## TiNbWAl in P4mm
HSE06 results
mean density of states in a window of roughly ±0.2 eV centred on E_F: 0.386 states/eV per atom
Fermi velocity averaged over the Fermi surface: 3.041 10⁵ m/s
G_H: 74.19 GPa
Hill-averaged Young's modulus: 195.1 GPa
c11: 284.8 GPa
c12: 144.1 GPa

## CoNiS2 in P-4m2, uniaxially strained by +1.5% along [100]
mBEEF results
mean density of states in a window of roughly ±0.4 eV centred on E_F: 0.685 states/eV per atom
spin polarization near E_F: 7.57 %
largest local magnetic moment (spin contribution): 1.962 Bohr magnetons

## SnAuCu in I4/mmm, +1.5% (001) biaxial strain
r²SCAN+SOC results
remark: doubtful
energy relative to the unstrained structure: 2.545 meV/atom

## AlCdPS in R3m
AK13 results
calculated lowest direct bandgap: 3.413 eV

## lithium azide in I4/mcm
optPBE-vdW results
remark: without LO-TO splitting
highest optical phonon frequency at Γ: 2128 cm-1
experiment: LiN3 (C2/m): highest zone-centre phonon 2092 cm⁻¹ (infrared-active asymmetric azide stretch)

## Ni2Pd3Mg in P-3m1
PBEsol results
magnetization M: 0.22 μ_B/atom

## BaInO6I in P312
r2SCAN results
conduction-band effective mass: 0.52 m0

## AlGaN2 in P3m1
r2SCAN results
calculated electronic band gap: 3.38 eV

## SiBiSe3 in R-3
HSE06+D3(BJ) results
E_form: -0.46 eV per atom

## KNaPH in P3m1
r2SCAN results
atomic volume: 23.1 A^3/atom

## GaTaF6 in Fm-3m
PBEsol results
hole effective mass (harmonic mean over directions): 0.905 m0
G_H: 3.69 GPa
Hill-averaged Young's modulus: 10.38 GPa
c11: 38.29 GPa
c12: 8.90 GPa

## Al2Se5 in C2/m, -3% uniaxial strain along [010], other dimensions held
DD-r²SCANH results
remark: doubtful: the step to a band edge, which was taken from another method's bands, may not hold here
calculated electronic band gap: 2.39 eV

## Cd2Zn2Se2TeS in P1
HISS results
conduction-band effective mass: 0.15 m0

## Zn4Ni2Mn in R-3m
GAM results
atomic volume: 13.7 A^3/atom

## TiCoCuSn in F-43m
PBEsol results
remark: without LO-TO splitting
highest optical phonon frequency at Γ: 227 cm-1

## AlSc5N6 in P2/m
LAK results
remark: doubtful: it includes the strain energy of another functional's geometry
E_form: -1.91 eV per atom

## InNiTi in P6_3/mmc
PET-OMat-S (machine-learned potential) results
G_H: 40.01 GPa
Hill-averaged Young's modulus: 107.8 GPa
c11: 190.9 GPa
c12: 128.8 GPa
c13: 64.85 GPa
c33: 177.5 GPa

## HP3-silicon disulfide, +1.12% [110]/[001] shear strain
PBEsol results
remark: without LO-TO splitting
highest optical phonon frequency at Γ: 541 cm-1
experiment: unstrained SiS2 (bulk chain structure of edge-sharing tetrahedra, Ibam): highest zone-centre phonon 630 cm⁻¹ (Raman)

## Al5In2P3As4 in R3m
PBEsol results
static relative permittivity: 12.0

## PdSe2 in Pnnm
PBEsol+DMFT results
maximum PM-phase persistent d-shell moment: 0.090 Bohr magnetons
largest equal-time local magnetic moment of any d shell: 0.890 Bohr magnetons
QP mass enhancement: 1.104

## VZn2AcN4 in I-42m, uniaxially strained by -1% along [001]
HSE06 results
calculated lowest direct bandgap: 2.684 eV

## Mg2YSbO6 in R3
SevenNet-0 (machine-learned potential) results
remark: without LO-TO splitting
highest optical phonon frequency at Γ: 665 cm-1

## SrCsH2F in P4/mmm, P = 1 GPa
PBEsol results
remark: without LO-TO splitting
highest optical phonon frequency at Γ: 1123 cm-1

## PbZnAg2Te4 in I-42m, P = 1 GPa
HSE06 results
mean density of states in a window of roughly ±0.2 eV centred on E_F: 0.082 states/eV per atom

## YAlF6 in Fm-3m, -1.5% biaxial strain in the (001) plane
PBEsol results
calculated lowest direct bandgap: 7.506 eV

## SnCdRhRu in F-43m
r2SCAN results
E_form: -0.17 eV per atom

## AgYS2 in P-3m1
PBEsol results
c13: 46.50 GPa
c33: 137.2 GPa
c44: 4.50 GPa
Poisson's ratio (Voigt–Reuss–Hill average): 0.401

## GeSi5N8 in F-43m, uniaxially strained by +1.6% along [111]
PET-OMat-S (machine-learned potential) results
energy relative to the unstrained structure: 4.414 meV/atom
uniaxial stress (+ tensile, − compressive): 10.20 GPa

## A15 V3Au in Pm-3n
HSE06 results
mean density of states in a window of roughly ±0.4 eV centred on E_F: 0.750 states/eV per atom

## hcp nickel in P6_3/mmc
LDA (VWN) results
mean density of states in a window of roughly ±0.2 eV centred on E_F: 1.978 states/eV per atom
Fermi velocity averaged over the Fermi surface: 2.011 10⁵ m/s
spin polarization near E_F: -82.28 %
largest local magnetic moment (spin contribution): 0.643 Bohr magnetons
experiment: Ni (Fm-3m): ordered moment 0.62 μB (for Ni, neutron scattering)

## AuVHf2 in P4/mmm
rSCAN results
remark: doubtful: the average over energy may be far from the value at the Fermi level itself, and can even change the other way
mean density of states in a window of roughly ±0.2 eV centred on E_F: 1.021 states/eV per atom

## BaCa4Cd in P4/mmm, +3% biaxial strain in the (001) plane
HSE06 results
remark: without LO-TO splitting
highest optical phonon frequency at Γ: 169 cm-1